[DFT (PBEsol)] Rb₄Hg₂O(110) (space group C2/m), 12.3 Å thick: surface energy per unit area = 0.15 J/m^2
[hybrid DFT (HSE06)] TiRhAs, (110) film, thickness ≈ 8 Å, indices referred to the ordered cell, Sb substituted for the outermost As: theoretical energy gap = 0.43 eV
[DFT (PBEsol)] InAl₅N₃P₃ (space group P3m1), neutral nitrogen interstitial (Nᵢ), 48-atom simulation cell: density of states N(E) averaged over approximately EF ± 0.4 eV = 0.140 states/eV per atom
[DFT (PBEsol)] FePt₂Cu (space group Pmmm): lattice constant a = 3.562 angstrom, cell length b = 3.869 angstrom, cell parameter along the c axis = 3.890 angstrom
[DFT (PBEsol)] Ti₄O₅ (space group I4/m), substitutional cadmium on the titanium site (Cd_Ti), 6.25% Cd-doped: density of states N(E) averaged over approximately EF ± 0.4 eV = 0.406 states/eV per atom
[DFT (PBEsol)] MgO₂ (space group Pa3̄), substitutional beryllium on the oxygen site (Be_O), 12.5% Be-doped: theoretical largest spacing between adjacent energy levels near the Fermi level = 1.999 eV, theoretical highest occupied to lowest unoccupied eigenvalue gap = 1.999 eV; vs experiment: MgO2 (Pa-3): optical gap 4.41 eV (nanostructure, UV-Vis absorption)
[DFT (r2SCAN)] NiAu2Sb6 (space group P-31m), (11-20) surface, 10.2 Å film: average nearest-neighbor distance ⟨dNN⟩ = 2.604 angstrom, separation of the film's two opposite outermost atomic planes = 9.114 angstrom, shortest interatomic distance = 2.433 angstrom
[DFT (PBEsol)] LaAgCu(001) (space group C2/m), 11.5 Å thick: density of states N(E) averaged over approximately EF ± 0.2 eV = 0.692 states/eV per atom
[hybrid DFT (HSE06)] LaYCu₂O₄(112̄0) (space group P3̄m1), 9.2 Å thick: average nearest-neighbor distance ⟨dNN⟩ = 1.920 angstrom, separation of the film's two opposite outermost atomic planes = 7.513 angstrom, shortest interatomic distance = 1.795 angstrom
[hybrid DFT (HSE06)] TiSi₂ (space group P3₂12), substitutional tantalum on the titanium site (Ta_Ti), 1-in-9 replacement: density of states N(E) averaged over approximately EF ± 0.4 eV = 0.292 states/eV per atom
[r2SCAN+SOC] Ti₂Nb₃CN₄ (space group P6̄m2), neutral niobium vacancy defect (Vac_Nb) (site 2 of 2), 40-atom simulation cell: density of states N(E) averaged over approximately EF ± 0.4 eV = 0.421 states/eV per atom
[MACE-MPA-0 (machine-learned potential)] V₅RuFe₄ (space group P4/mmm): V/N = 12.3 Å³ per atom
[HISS] YMnCo4 (space group F-43m), neutral Y-on-Mn antisite, 24-atom cell: density of states N(E) averaged over approximately EF ± 0.4 eV = 0.401 states/eV per atom, spin polarization near the Fermi level = -31.45 %, net magnetic moment of the simulation cell (spin only) = 35.62 Bohr magnetons, largest local spin magnetic moment μ_spin = 4.249 Bohr magnetons
[DFT (r2SCAN)] NbRu₃Ni₂Al₄(010) (space group Amm2), 6.3 Å thick: E_vac − EF = 4.83 eV
[DFT-LDA] HfTi₂SiO₈ (space group Imm2), neutral titanium vacancy defect (Vac_Ti) (site 2 of 2), supercell size: 48 atoms, reference: pure elements (remark: doubtful: it includes the strain energy of another functional's geometry): E_form = 14.60 eV
[DFT (r2SCAN)] FeCoSn₄ (space group I422), neutral cobalt vacancy defect (Vac_Co), 24-atom simulation cell: density of states N(E) averaged over approximately EF ± 0.4 eV = 0.487 states/eV per atom, spin polarization near the Fermi level = -20.20 %, net magnetic moment of the simulation cell (spin only) = 11.37 Bohr magnetons, largest local spin magnetic moment μ_spin = 2.619 Bohr magnetons